Computed values

crystal  symmetry  case  method  remark  result  expt.
TlCl  #216  -  PBEsol  -  V/N 43.5 A^3/atom  TlCl (Pm-3m): volume 29.68 Å³/atom (diffraction)
TaWS2Se2  #6  -  rSCAN  doubtful: it includes the strain energy of another functional's geometry  formation energy per atom -0.87 eV/atom  -
Si6CGe5  #156  -3% biaxial strain in the (0001) plane  GFN1-xTB (tight binding)  -  N(E) within ~0.4 eV of EF 0.123 states/eV per atom; strain energy 23.36 meV atom⁻¹; mean in-plane stress (negative in compression) -5.797 GPa  -
Cu2GaAlO4  #164  -  SevenNet-l3i5+D3(BJ) (machine-learned potential)  -  elastic modulus C44 29.78 GPa  -
NiCu  R-3m  on the lattice of IrCu  PBE  -  total magnetic moment per atom 0.15 μB/atom  -
YGaN2  P3m1  -  LDA  doubtful  total (electronic + ionic) dielectric constant 13.7  -
NaCl-type HfC  -  -1% uniaxial strain along [001]  PBE  -  computed band-gap energy 0.00 eV  -
W2MoN3  #187  -  r²SCAN  -  formation energy per atom -0.26 eV/atom  -
MgGeN2  #156  -  RPBE  doubtful  elastic modulus C44 51.59 GPa; polycrystalline Poisson's ratio ν (Hill average) 0.268; vL (polycrystal) 6.909 km s⁻¹; transverse acoustic velocity vT in polycrystalline form 3.887 km s⁻¹; Debye temperature from elastic wave velocities 548.8 K  -
Hg2PbP2  #115  -  LDA  -  N(E) within ~0.2 eV of EF 0.481 states/eV per atom; Hill shear modulus 20.38 GPa; Young's modulus (Voigt–Reuss–Hill average) 56.37 GPa; elastic modulus C11 109.9 GPa; elastic modulus C12 71.21 GPa; elastic modulus C13 58.79 GPa  -
SnGeSi4O12  #5  -2.4% biaxial strain in the (001) plane  PBEsol  doubtful  orientationally averaged effective hole mass (harmonic average) 4.325 mₑ  -
Ru2Nb3N5  R-3m  -  PET-OMat-S (machine-learned potential)  -  V/N 10.5 A^3/atom  -
WMoTe4  P-6m2  -1.5% biaxial strain in the (0001) plane  rev-vdW-DF2  doubtful  strain energy 5.747 meV atom⁻¹  -
HgMnS2  #8  -  PET-OMat-S (machine-learned potential)  doubtful  V/N 24.4 A^3/atom  -
ordered Mo3Al0.5Ga0.5  #200  -  PET-MAD-S 1.6 (machine-learned potential)  -  incompressibility 183 GPa  -
awaruite (Ni3Fe)  -  +1% uniaxial strain along [001], other dimensions held  EAM (force field)  -  strain energy 1.278 meV atom⁻¹; applied uniaxial stress (σ > 0 for tension) 3.865 GPa  -